DFT results

Formula & Space group & Case & Functional & Remark & Result & experiment \\
\hline
Ti$_{2}$SeTe$_{3}$ & P3m1, No. 156 & same cell size and shape as Mo$_{2}$SeTe$_{3}$ & rev-vdW-DF2 & - & DOS within ~0.2 eV of E$_{F}$ 0.741 states/eV per atom & - \\
SiGe & R3m, No. 160 & biaxially strained by -1% in the (11$\bar{2}$0) plane & MACE-MPA-0 (machine-learned potential) & - & cell volume per atom 21.5 Å3/atom & - \\
TiSnS$_{2}$Se$_{2}$ & P3m1, No. 156 & biaxially strained by -1% in the (0001) plane & MACE-MPA-0+D3(BJ) (machine-learned potential) & - & strain-induced change in total energy 2.159 meV/atom; direction-averaged in-plane stress σ$_{ip}$ (positive for tension) -1.584 GPa & - \\
Ge3C & P3m1 & +1.5% shear strain between [1-100] and [0001] & PET-MAD-S 1.6 (machine-learned potential) & - & strain-induced change in total energy 0.633 meV/atom; σ$_{shear}$ 0.822 GPa & - \\
WMo & Cmmm, No. 65 & - & r²SCAN & - & cell volume per atom 15.8 Å3/atom & - \\
SnPtTe$_{4}$ & - & 2D sheet & GGA-PBEsol & - & mean nearest-neighbor separation 2.722 Å; thickness excluding van der Waals radii 3.305 Å; unit-cell parameter a 3.978 Å; lattice parameter b 6.985 Å; mean distance between the tellurium site and the 3 closest atoms 2.805 Å & - \\
InAlP$_{2}$ & P$\bar{4}$m2, No. 115 & - & GFN1-xTB (tight binding) & - & total energy with respect to the R3m-ordered phase 0.503 meV/atom & - \\
CrPt$_{2}$CoO$_{4}$ & C2/m, No. 12 & - & GGA-PBEsol & - & calculated band gap E$_{g}$ 0.00 eV & - \\
Mg$_{2}$SnGeO$_{6}$ & R3, No. 146 & under uniaxial strain of -1% in the [11$\bar{2}$0] direction & HSE06@PBE & - & calculated minimum direct band gap 4.786 eV & - \\
CsCl-type CsBr & Pm-3m & -2.4% biaxial strain in the (110) plane & GGA-PBEsol & - & calculated minimum direct band gap 4.478 eV & unstrained CsBr (Pm-3m): band gap 7.3 eV \\
YAg$_{2}$GaH$_{8}$ & I$\bar{4}$, No. 82 & - & GGA-PBEsol & - & density 5.294 g/cm³ & - \\
CuZnS$_{2}$ & P3m1, No. 156 & biaxially strained by +3% in the (0001) plane & GGA-PBEsol & - & DOS within ~0.2 eV of E$_{F}$ 0.508 states/eV per atom; mean carrier speed at the Fermi energy 3.682 10⁵ m/s; strain-induced change in total energy 14.82 meV/atom; direction-averaged in-plane stress σ$_{ip}$ (positive for tension) 4.217 GPa & - \\
Mo$_{2}$Te$_{3}$S & - & 2D sheet, in-plane strain: +2.4%, biaxial & r²SCAN & - & lowest optical phonon frequency at Γ (imaginary shown as negative) 83.58 cm^-1 & - \\
WTiO$_{4}$ & P2$_{1}$/c, No. 14 & - & GGA-PBE & - & calculated band gap E$_{g}$ 0.00 eV & - \\
Cu2NBr & C2 & on the lattice of Cu2NCl & PBE+D4 & - & DOS within ~0.2 eV of E$_{F}$ 0.440 states/eV per atom; mean carrier speed at the Fermi energy 4.249 10⁵ m/s & - \\
HfNbCN & P4/mmm, No. 123 & - & rev-vdW-DF2 & without LO-TO splitting & ω$_{max}$(Γ) 577 cm^-1 & - \\
iron trigallide (FeGa$_{3}$) & P4$_{2}$/mnm, No. 136 & - & GGA-PBE & - & orientationally averaged effective hole mass (harmonic average) 1.684 m_0 & - \\
NaBaIn$_{3}$P$_{4}$ & P$\bar{4}$3m, No. 215 & - & HSEsol & doubtful: the step to a band edge, which was taken from another method's bands, may not hold here & calculated band gap E$_{g}$ 0.42 eV & - \\
potassium bromide (KBr) & P6$_{3}$/mmc, No. 194 & - & PET-OMat-S (machine-learned potential) & - & relative energy (rocksalt phase = 0) 41.78 meV/atom & - \\
Mg4SnSiO8 & F-43m & - & MACE-MPA-0+D3(BJ) (machine-learned potential) & without LO-TO splitting & ω$_{max}$(Γ) 775 cm^-1 & - \\
Al4As3Sb & Cm & - & r²SCAN & - & cell volume per atom 24.4 Å3/atom & - \\
TaWCo$_{6}$ & P$\bar{6}$m2, No. 187 & - & GGA-PBE & - & unit-cell parameter a 5.141 Å; c-axis length 4.133 Å; density 12.61 g/cm³; mean nearest-neighbor separation 2.496 Å & - \\
CaCu5-type LaCo5 & P6/mmm & +0.5% uniaxial strain along [1-100] & GGA-PBEsol & - & DOS within ~0.2 eV of E$_{F}$ 1.577 states/eV per atom; degree of spin polarisation around E$_{F}$ -79.35 %; maximum local spin moment 1.489 μB; strain-induced change in total energy 0.098 meV/atom; tension-positive uniaxial stress 0.467 GPa & unstrained LaCo5 (P6/mmm): ordered moment 1.76 μB (for Co, 293 K, time-of-flight neutron powder diffraction) \\
Cd4ZnO5 & R-3m & - & SevenNet-0 (machine-learned potential) & without LO-TO splitting & ω$_{max}$(Γ) 426 cm^-1 & - \\
alpha-lithium aluminium oxide & R$\bar{3}$m, No. 166 & biaxially strained by +1.2% in the (0001) plane & GGA-PBE & - & lowest optical phonon frequency at Γ (imaginary shown as negative) 218.7 cm^-1; one-third of the trace of the high-frequency dielectric tensor 3.123 & - \\
Pb$_{2}$SSe & P4/mmm, No. 123 & under uniaxial strain of -2% in the [001] direction & GGA-PBE & - & strain-induced change in total energy 4.593 meV/atom; tension-positive uniaxial stress -2.648 GPa & - \\
3C-carborundum & F$\bar{4}$3m, No. 216 & - & PBE+D3 & - & energy relative to the P63mc phase 0.36 meV/atom & - \\
wurtzite zinc monosulfide & P6$_{3}$mc, No. 186 & biaxially strained by +1% in the (0001) plane & Stillinger-Weber (force field) & - & strain-induced change in total energy 1.178 meV/atom; direction-averaged in-plane stress σ$_{ip}$ (positive for tension) 0.930 GPa & - \\
GeZn$_{6}$O$_{7}$ & C2/m, No. 12 & - & GGA-PBE & - & mean distance between the germanium site and the 6 closest atoms 2.320 Å & - \\
elemental selenium (Se) & C2/m, No. 12 & at 1 GPa & r²SCAN & - & cell volume per atom 22.5 Å3/atom & Se (P21/c) at ambient pressure: volume 29.25 Å³/atom (150 K, diffraction) \\
Bi1 Ge1 Sb1 Te4 & No. 160 & +4.5% shear strain between [1-100] and [11-20] & rev-vdW-DF2 & - & strain-induced change in total energy 5.575 meV/atom; σ$_{shear}$ 1.236 GPa & - \\
CoNi$_{3}$Cu$_{8}$ & Pm$\bar{3}$m, No. 221 & - & SevenNet-0 (machine-learned potential) & without LO-TO splitting & ω$_{max}$(Γ) 280 cm^-1 & - \\